ScInY2N4 (space group No. 12) by PBEsol -> formation enthalpy -1.39 eV/atom
rock-salt quicklime, under 4 GPa pressure by r²SCAN -> orientationally averaged electronic relative permittivity εr,∞ 3.538, zero-frequency electronic refractive index (directional average) 1.881, refractive index difference ne − no 0.000; vs lab value: CaO (lime, Fm-3m) at ambient pressure: refractive index = 1.838 (at 589 nm); CaO (rocksalt, Fm-3m) at ambient pressure: electronic permittivity = 3.33
Pd4AlGa3 (space group No. 229) by r2SCAN+rVV10 (remark: doubtful) -> energy of mixing ΔE_mix (reference states: PdAl and PdGa, both in space group Pm-3m) 7.166 meV per atom
HgSnF6 (space group No. 148) by r²SCAN -> theoretical density 5.911 g/cm3, mean nearest-neighbor separation 2.016 angstrom, average nearest-neighbor distance at the 6-coordinate Sn site 1.976 angstrom
BaZrN2 (space group No. 166) by HSE06 (remark: doubtful) -> calculated lowest direct bandgap 0.836 eV; vs lab value: BaZrN2 (P4/nmm): smallest direct gap = 1.99 eV (298 K, diffuse reflectance)
Na2LiAg3C6 (space group No. 155) by r²SCAN -> lowest Γ-point phonon frequency excluding acoustic modes (imaginary reported as negative) 36.27 cm-1, orientationally averaged electronic relative permittivity εr,∞ 3.577, zero-frequency electronic refractive index (directional average) 1.891, refractive index difference ne − no 0.467
Li7TaO6 (space group No. 146), -2.4% axial strain in the [0001] direction by WC -> energy relative to the unstrained structure 2.266 meV per atom, uniaxial stress (+ tensile, − compressive) -3.131 GPa
nickel stannate (NiSnO3) (space group No. 148) by HSE06 -> magnetic moment 0.40 μ_B/atom
Mg2CdZnO4 (space group No. 121), (001) plane strained biaxially by +0.8% by PBE0-1/3 -> calculated lowest direct bandgap 4.448 eV
SrInS2Cl (space group No. 12) by r²SCAN -> formation enthalpy -1.59 eV/atom
Hf2N2S (space group No. 194) by PBEsol -> lowest Γ-point phonon frequency excluding acoustic modes (imaginary reported as negative) 53.45 cm-1, direction-averaged lattice contribution to the thermal conductivity at 300 K 20.87 W m⁻¹ K⁻¹, κ_lat ⊥ c at 300 K 25.32 W m⁻¹ K⁻¹, c-axis κ_lat at 300 K 11.98 W m⁻¹ K⁻¹, average lattice thermal conductivity of the isotopically pure crystal at 300 K 21.19 W m⁻¹ K⁻¹
Hg3ZnSe4 (space group No. 38), under 2 GPa pressure by Stillinger-Weber (force field) -> lowest Γ-point phonon frequency excluding acoustic modes (imaginary reported as negative) 46.85 cm-1
V2MnRu3 (space group No. 123) by r²SCAN (remark: not the ground state) -> average volume per atom 13.6 Å³ per atom
CsCl-type cobalt aluminide by r²SCAN -> electronic density of states near the Fermi level (within about 0.4 eV) 0.457 states/eV per atom
CsNaO2Cl (space group No. 8) by SevenNet-0 (machine-learned potential) (remark: doubtful: it relaxed to a cell whose proportions differ from the given one's by over 8%) -> Voigt–Reuss–Hill shear modulus 8.67 GPa, VRH Young's modulus 22.48 GPa, Hill-averaged Poisson ratio 0.296, aggregate compressional wave velocity VP 3.099 km s⁻¹, transverse sound velocity vt of the polycrystalline aggregate 1.667 km s⁻¹, θD from elastic constants 192.7 K
PdGa (space group Pm-3m) by WC (remark: without LO-TO splitting) -> highest optical phonon frequency at Γ 151 cm-1
Ga2B2As2PSb (space group No. 3) by LDA -> calculated Eg 0.00 eV
V2Ga (space group No. 139), cell parameters taken from V2Al by HSE06 -> calculated Eg 0.00 eV
Zr2BC (space group No. 38) by HSE06 -> formation enthalpy -0.56 eV/atom
Mn3Co4Ge (space group I4/mmm), -0.8% biaxial strain in the (100) plane by r²SCAN -> cell parameter along the c axis 11.30 angstrom, theoretical density 8.645 g/cm3, mean nearest-neighbor separation 2.439 angstrom, min. Co–1NN distance 2.432 angstrom, maximum first-shell bond length around cobalt 2.468 angstrom, lattice strain Δd/d0 of the (100) planes 0.494 %
Sr2PdPt (space group No. 160) by PET-MAD-S 1.6 (machine-learned potential) -> formation enthalpy -0.63 eV/atom
cadmium germanium nitride (CdGeN2) (space group No. 122), under biaxial strain of +1.6% in the (001) plane, other dimensions fixed by LDA -> calculated lowest direct bandgap 0.737 eV
SrCu2O3 (space group No. 65) by HSE06 -> calculated Eg 0.00 eV
Cu2In2SO3 (space group No. 8) by RPA@r2SCAN (remark: doubtful: the cells may differ in a second way, such as a distortion that only some of them made, so their differences needn't come from the stated change) -> formation enthalpy -1.10 eV/atom